- GaIn5As6 (Pm), +1.5% isotropic strain within the (010) plane: PET-OMAD-S (machine-learned potential) average volume per atom 28 Å3/atom
- MgNaHBr2 (Pmmm), at p = 1.5 GPa: DFT-PBE computed electronic band gap 3.8 eV
- Ni2Fe2Mn (P4/mmm): MEAM (force field) average volume per atom 12 Å3/atom
- TaSi4C5 (R3m): PET-MAD-S 1.6 (machine-learned potential) lowest optical phonon frequency at Γ (imaginary shown as negative) 96.63 cm-1
- ZnBe3S3Se (R3m): DFT (r2SCAN) static k value 8
- Zr2Ti3N5 (I4/mmm): revPBE computed electronic band gap 0.0 eV
- ZnLaSbS (P4/nmm), -4.5% (100) biaxial strain, out-of-plane dimension fixed: DFT-PBE density of states within about 0.2 eV of the Fermi energy 0.130 states/eV per atom, E_strained − E_unstrained 29.96 meV atom⁻¹, mean biaxial stress (tension positive) -4.650 GPa
- Al2InNSb2 (I-4m2): DFT (r2SCAN) (remark: doubtful: it includes the strain energy of another functional's geometry) formation enthalpy -0.1 eV/atom
- Sn4Na9 (Cmcm), +3% shear deformation between [010] and [001]: r2SCAN+D3(BJ) density of states within about 0.4 eV of the Fermi energy 0.283 states/eV per atom
- Cu2InGaO4 (C2/m), +2% uniaxial strain along [001]: LAK (remark: doubtful) hole conductivity effective mass (directional harmonic mean) 2.663 m0
- CuBiSeO (P4/nmm), -2% isotropic strain within the (110) plane: DFT-PBEsol cell parameter a 3.896 angstrom, c 8.710 angstrom, theoretical density 9.238 g/cm^3, average nearest-neighbour interatomic distance 2.394 angstrom, minimum first-shell distance around Se 2.471 angstrom, longest Se bond length in the first coordination shell 2.471 angstrom; vs lab value: unstrained CuBiSeO (P4/nmm): a = 3.927, c = 8.926 Å (powder XRD), density 8.9 g/cm³ (298 K, theoretical density from unit cell)
- ordered Ge0.5Sn2.5N4 (F-43m): DFT-PBEsol theoretical density 7.293 g/cm^3, average nearest-neighbour interatomic distance 2.055 angstrom, cell parameter a 8.916 angstrom, first-shell ⟨d⟩ at the Sn site 2.164 angstrom